| Compound | Space group | System | Method | Remark | Result | experiment |
|---|---|---|---|---|---|---|
| w-BN | - | (10-10) facet, thickness t = 11.1 Å | HSE06 hybrid DFT | - | electron affinity 2.1 eV | BN (cubic, F-43m): electron affinity = -0.3 eV |
| vacancy-ordered double perovskite Br₆Rb₂Te | Fm-3m | neutral interstitial bromine (Brᵢ), 36-atom supercell | DFT (PBE) | - | net spin moment of the cell 1 μB; largest spin moment on one atom 0.346 μB | - |
| Ta | Im-3m | - | BLYP | - | density of states within about 0.2 eV of the Fermi level 1.458 states/eV per atom; mean Fermi velocity 5.616 10⁵ m/s | - |
| 1T-LiS₂Ti | P-3m1 | (10-10) facet, thickness t = 8.8 Å | DFT (PBEsol) | - | mean distance to the nearest neighbour 2.398 Å; distance between the film's outermost nuclei 7.833 Å; shortest distance between two atoms 2.279 Å | - |
| alpha-SnO | P4/nmm | sheet, 1 layer | optB88-vdW | - | electron affinity 2.3 eV | SnO (P4/nmm): electron affinity = 3.8 eV (printed film about 4 nm thick, UPS) |
| zircon-type O₄SiZr | - | (110) facet, thickness t = 4.6 Å | DFT (PBEsol) | - | ionization energy 7.7 eV | - |
| cubic antiperovskite Ca3GeO | Pm-3m | - | MACE-MPA-0 (machine-learned potential) | - | bulk modulus 61 GPa | - |
| MoN₂Ta | P3 | substitutional tin on the molybdenum site (SnMo) (site 2 of 3), 1 in every 9 substituted | DFT (PBEsol) | - | substitution energy 3.3 eV | - |
| Mg₂O₃Zn | P-1 | neutral missing oxygen atom (VO) (site 2 of 4), 24-atom supercell | DFT (PBEsol) | - | mean outward shift of the defect site's first shell of neighbours -0.015 Å; largest shift of a host atom 0.452 Å | - |
| SSeW | P-3m1 | - | DFT (PBE) | - | calculated smallest direct gap 1.648 eV | SSeW (alloy, P63/mmc): optical gap = 1.77 eV (1 layer, micro-photoluminescence peak) |
| GaIn₂SeTe₂ | P3m1 | neutral missing selenium atom (VSe), 24 atoms per supercell, pure elements as reference | DFT-LDA | doubtful: it includes the strain energy of another functional's geometry | formation energy 1.6 eV | - |
| NiSi₂Ti | Pmn2₁ | (100) facet, thickness t = 7.6 Å | vdW-DF-cx | - | work function 4.2 eV | - |